monoclinic TlTi3S6 (C2/m, #12) by DFT (r2SCAN) (remark: the magnetic order is undecided) => net spin moment 0.08 μB/atom
Rh4Pd2Pt (R-3m) by DFT (r2SCAN) (remark: the magnetic order is undecided) => net spin moment 0.08 μB/atom
L12 CoNi3 by DFT (r2SCAN) => net spin moment 1.04 μB/atom; vs expt.: CoNi3 (alloy, Fm-3m): saturation moment per atom = 0.9625 μB (magnetic induction)
monoclinic CuTaO3 (C2/m, #12) by r²SCAN+U+rVV10 => net spin moment 0.00 μB/atom
orthorhombic ZrSnO4 (Cmmm, #65) by DFT (r2SCAN) => net spin moment 0.00 μB/atom
monoclinic PtCO3 (P21/m, #11) by HSE06+D3 => net spin moment 0.00 μB/atom
cubic HfZrC (F-43m, #216) by DFT (r2SCAN) => net spin moment 0.00 μB/atom
trigonal BaSr2BiI3 (P3121, #152) by hybrid DFT (HSE06) => net spin moment 0.00 μB/atom
HfTa2Nb2W12Os2 (C2/m) by DFT (r2SCAN) => net spin moment 0.00 μB/atom
orthorhombic Cs2LiGaAs2 (Ibam, #72) by optB86b-vdW => net spin moment 0.00 μB/atom
trigonal Sr3Ag5S6 (P31m, #157) by DFT (r2SCAN) => net spin moment 0.00 μB/atom
hexagonal Sr2Th3Ge3C (P63/mcm, #193) by DFT (r2SCAN) => net spin moment 0.00 μB/atom
CsLaZnTe3 (Cmcm) by DFT (r2SCAN) => net spin moment 0.00 μB/atom
monoclinic SnGe3Si (Cm, #8) by r²SCANh => net spin moment 0.00 μB/atom
orthorhombic CaCuMg14O16 (Pmmm, #47) by r²SCAN+U+rVV10 => net spin moment 0.00 μB/atom
orthorhombic Mn3B4 (Immm, #71) by DFT (r2SCAN) => net spin moment 1.01 μB/atom